Calculated properties

[DFT (PBEsol)] Pt6Mn5Fe intermetallic (C2/m, No. 12) (remark: doubtful): density = 14.90 g/cm^3, mean nearest-neighbour distance = 2.640 angstrom, lattice parameter a = 9.144 angstrom, unit cell dimension b = 5.528 angstrom, c lattice constant = 7.951 angstrom, β angle of the conventional unit cell = 123.6 deg
[r2SCAN meta-GGA] B5P2Bi2Sb (R3m, No. 160), -1.2% (11-20) biaxial strain: volume = 16.1 Å³/atom
[DFT (PBEsol)] ScFe5 (P6/mmm), +3% shear strain between [1-100] and [11-20]: density of electronic states g(E) within roughly 0.2 eV on either side of the Fermi level = 0.898 states/eV per atom, spin polarization P close to the Fermi level = 1.91 %, largest atomic spin magnetic moment = 1.907 Bohr magnetons, strain energy per atom = 3.279 meV per atom, τ = 2.703 GPa
[vdW-DF3-opt2] thallium cesium hydride (Tl4CsH5) (R-3m, No. 166): theoretical E_gap = 0.00 eV
[PBEsol+DMFT] Pd2PtCo5 (Cmmm): largest paramagnetic-state d-shell local moment at long times = 1.620 Bohr magnetons, highest instantaneous on-site magnetic moment of the d electrons = 1.896 Bohr magnetons, quasi-particle mass in units of the bare band mass = 5.543
[SCAN] TiSn3S4Te4 (C2), +1.5% biaxial strain in the (100) plane: density of electronic states g(E) within roughly 0.4 eV on either side of the Fermi level = 0.352 states/eV per atom
[optB88-vdW] PdHF6 (C2/m, No. 12) (remark: without LO-TO splitting): maximum zone-center phonon frequency (no LO-TO splitting) = 1298 cm-1
[r2SCAN meta-GGA] Sr3NiPtO6 (R-3c): largest atomic spin magnetic moment = 1.627 Bohr magnetons
[PET-OMat-S (machine-learned potential)] Ta7CrAu4 intermetallic (I4mm, No. 107): E_f = -0.06 eV per atom
[r2SCAN+SOC] CaLaSeS (P4mm, No. 99): theoretical E_gap = 0.00 eV
[r2SCAN meta-GGA] Sn2GeSi5 (P1, No. 1): reciprocal of the direction-averaged inverse hole effective mass = 0.152 m_e, total energy with respect to the Amm2-ordered phase = 6.027 meV per atom
[DFT-LDA] sodium barium vanadium fluoride (NaBaVF6) (P312, No. 149): volume = 15.1 Å³/atom
[LAK] Nb3Si5C8 (P3m1), at 6 GPa: density of electronic states g(E) within roughly 0.4 eV on either side of the Fermi level = 0.314 states/eV per atom
[r2SCAN meta-GGA] SrLa2Ag3Au3 intermetallic (P-62m, No. 189), in the unit cell of SrLa2Cu3Ag3: mean nearest-neighbour distance = 2.822 angstrom, Au-site bond length averaged over the 3 nearest neighbours = 2.619 angstrom
[DFT (PBEsol)] PuCo2 intermetallic (Fd-3m, No. 227) (remark: doubtful): density = 14.52 g/cm^3, mean nearest-neighbour distance = 2.587 angstrom, lattice parameter a = 6.918 angstrom, Co-site bond length averaged over the 6 nearest neighbours = 2.446 angstrom; vs expt.: density 13.35 g/cm³ (Cu2Mg type, X-ray), a = 7.081 Å (Cu2Mg type, Pu-rich limit, X-ray diffraction)
[MS2] calcium hafnium oxide (Ca4Hf3O10) (I4/mmm, No. 139) (remark: doubtful: it includes the strain energy of another functional's geometry): E_f = -3.37 eV per atom
[CHGNet 0.3.0 (machine-learned potential)] Sc2Mn4SiGeC2 (Amm2, No. 38), shear strain of +6.75% between the [100] and [001] directions (remark: doubtful: it relaxed to a cell whose proportions differ from the given one's by over 8%): strain energy per atom = 6.718 meV per atom, τ = 2.664 GPa
[PET-OMAD-S (machine-learned potential)] Ba2AlGaSn2H2 (P3m1, No. 156): volume = 23.3 Å³/atom
[MACE-MPA-0 (machine-learned potential)] B5PAs3Sb (R3m, No. 160): bulk modulus B = 159 GPa
[DSH] KSeO4 (P-1, No. 2), +0.75% uniaxial deformation along [100] (remark: doubtful: the step to a band edge, which was taken from another method's bands, may not hold here): theoretical E_gap = 9.01 eV
[DFT (PBEsol)] K2NiF4-type Ca2GeO4 (I4/mmm, No. 139), +1.5% (100) biaxial strain: average electron effective mass = 0.42 m_e
[PET-MAD-S 1.6 (machine-learned potential)] nickel silicide (NiSi) (Pmmn, No. 59), shear strain of +3.6% between the [010] and [100] directions: strain energy per atom = 4.624 meV per atom, τ = 3.652 GPa
[r2SCAN meta-GGA] Mg2CdS2Te (Cmc21), +4.5% biaxial strain in the (001) plane, other dimensions held: strain energy per atom = 35.29 meV per atom, mean biaxial stress (tension positive) = 4.422 GPa
[MACE-MPA-0 (machine-learned potential)] AgAuIn8 intermetallic (C222, No. 21): volume = 25.8 Å³/atom
[SevenNet-l3i5 (machine-learned potential)] Ti6C3N2 (C2/m, No. 12): volume = 10.9 Å³/atom
[PET-MAD-S 1.6 (machine-learned potential)] PtAg intermetallic (R-3m, No. 166), at 7.5 GPa: volume = 15.4 Å³/atom
[r2SCAN meta-GGA] gold zinc germanide (Au5Zn4Ge) (P4/mmm, No. 123), at 4 GPa: volume = 15.7 Å³/atom
[r2SCAN meta-GGA] Al3SiCP2N (Pm), on the lattice of Ga3SiCP2N: theoretical Eg (direct) = 0.973 eV
[rVV10] C26H16 (P-1, No. 2), at 1.5 GPa (remark: doubtful: the cell isn't fully relaxed): volume = 8.2 Å³/atom; vs expt.: C26H16 (P-1) at ambient pressure: volume 9.28 Å³/atom (123 K, diffraction)
[r2SCAN meta-GGA] fluorite-type PtSn2, +0.75% (111) biaxial strain: volume = 22.9 Å³/atom; vs expt.: unstrained PtSn2 (Fm-3m): volume 22.25 Å³/atom (diffraction)
[MS-B86bl] tantalum niobium nitride (TaNbN2) (P-3m1, No. 164), +1.5% (11-20) biaxial strain (remark: doubtful): avg. Fermi velocity vF = 4.647 10⁵ m/s
[PET-OMAD-S (machine-learned potential)] CdZn4S2Te3 (Cm): volume = 25.3 Å³/atom